DFT results

Cu2CdSiSe4 (I-42m) by HSE06 → computed smallest direct gap 1.52 eV, computed band gap with SOC 1.44 eV
Ga17O21N3 (Cm) by HSE06 → computed smallest direct gap 3.36 eV
Er4Rh3Pt9 (Pm-3m) by r2SCAN → average volume per atom 16.6 Å^3/atom
NiRuP (F-43m), (210) surface, without spin polarization by r2SCAN → work function 4.82 eV
Ra6AgS5 (P-3m1) by r²SCAN+rVV10 → average volume per atom 36.8 Å^3/atom
Ba2IrNbO6 (Fm-3m) by HSE06 → computed smallest direct gap 2.96 eV, computed band gap with SOC 2.75 eV
Hf2TiO6 (P21/c) by r2SCAN → average volume per atom 11.1 Å^3/atom
OsAsP (Pmn21) by r2SCAN → average volume per atom 15.9 Å^3/atom
TlAgS (Pnma) by r2SCAN → average volume per atom 24.3 Å^3/atom
Sc3Co4Sn (R-3m) by PBEsol → crystal density 7.04 g/cm³, E_hull (compound itself excluded from the hull) 81 meV per atom, DOS at E_F 0.47 per eV per atom
Ag9Au17Te (Imm2) by r2SCAN → E_f -0.03 eV/atom
LaInN2 (Pna2_1) by HSE06 → net spin moment 0.00 μ_B/atom
ThPt3Be2 (P6/mmm) by PBEsol → computed band gap 0.00 eV
Bi2P3N7 (P-42_1m) by the study of doping limits (r²SCAN, against HSE06's band edges) → VBM-referenced Fermi energy at the hole-doping limit 0.52 eV
CuNi(CN)4 (Cmcm) by HSE06 → computed band gap 3.83 eV; vs expt.: band gap 2.7 eV (powder, diffuse reflectance edge)
BaB2O4 (P2_1/c) by r²SCAN+rVV10 → net spin moment 0.00 μ_B/atom